Simulation summary

Experimentally, MoCaO4 (I41/a) has a = 5.226, c = 11.43 Å (scheelite, 298 K, X-ray diffraction) and a density of 4.35 g/cm³. Within r²SCAN, scheelite-type MoCaO₄ (I4₁/a) is found to have a unit-cell parameter a of 5.236 Å, a lattice constant c of 11.39 Å, a density of 4.253 g cm⁻³, a mean nearest-neighbor separation of 1.891 Å and a mean separation ⟨d⟩ between molybdenum and its 4 closest neighbors of 1.780 Å.
In₄HgP₄Se (R3m) was studied in HSE, where its mean atomic volume equals 26 A^3/atom.
Hg₃BeS₄ (I4̄2m) was studied in HSE (remark: without LO-TO splitting), where its highest phonon wavenumber at q = 0 (without LO–TO splitting) equals 494 1/cm.
PtN₂ (Pa3̄) (under uniaxial strain of +1.5% in the [001] direction) was studied in GGA-PBEsol, where its strain energy equals 4.647 meV/atom and its tension-positive uniaxial stress equals 10.55 GPa.
CsRbPb2Cl6 (Pmn21) (on the lattice of CsRbPb2Br6) was studied in r²SCAN (remark: without LO-TO splitting), where its highest phonon wavenumber at q = 0 (without LO–TO splitting) equals 209 1/cm.
Within HSEsol, WGe (P2₁3) (under uniaxial strain of -4.5% in the [111] direction) is found to have a theoretical E_gap of 0.0 eV.
TiMg₂GeSe₆ (R3) was studied in HSE, where its theoretical E_g^dir equals 0.600 eV.
AlPt₄Cd₃ (I4/mmm) was studied in BEEF-vdW, where its enthalpy of formation equals -0.5 eV per atom.
Within r²SCAN, AlGaRb₂O₄ (I4̄) is found to have a harmonic average of the effective mass of holes over crystal directions of 2.463 m0.
CuRuP (F4̄3m) was studied in GGA-PBEsol, where its lowest optical phonon frequency at Γ (imaginary shown as negative) equals 221.3 1/cm, its electron-phonon coupling parameter equals 0.441 and its electronic MFP λ_e (T = 300 K) equals 6.085 nm.
In the lab, SnS (Pnma) shows a bulk modulus of 36.6 GPa (synchrotron powder XRD under pressure). Within PET-OMAD-S (machine-learned potential), alpha-SnS (Pnma) (at 1.5 GPa) is found to have a bulk elastic modulus of 51 GPa.
Zn₂Cd₄SeS₃Te₂ (C2) was studied in DFT-LDA (remark: doubtful: it includes the strain energy of another functional's geometry), where its ΔH_mix relative to Cd₂ZnS₂Te (I4̄m2) and Cd₂ZnSe₂Te (I4̄m2) equals 1.581 meV/atom.
Experiment gives Mg0.25Zn0.75O (alloy, P63mc) a band gap of 3.83 eV (film, optical absorption). ordered Mg₀.₂₅Zn₀.₇₅O (P4̄m2) ((001) plane strained biaxially by +3%) was studied in GGA-PBEsol, where its theoretical E_gap equals 1.1 eV.
Within rVV10, CoSiO₃ (Pmma) (remark: doubtful: the cell isn't fully relaxed) is found to have a maximum local spin moment of 2.516 Bohr magnetons.
Cs₃BS₂O (Pm) was studied in HSE, where its theoretical E_gap equals 2.3 eV.
Within r²SCAN, VNi (P4/mmm) (remark: without LO-TO splitting) is found to have a highest phonon wavenumber at q = 0 (without LO–TO splitting) of 287 1/cm.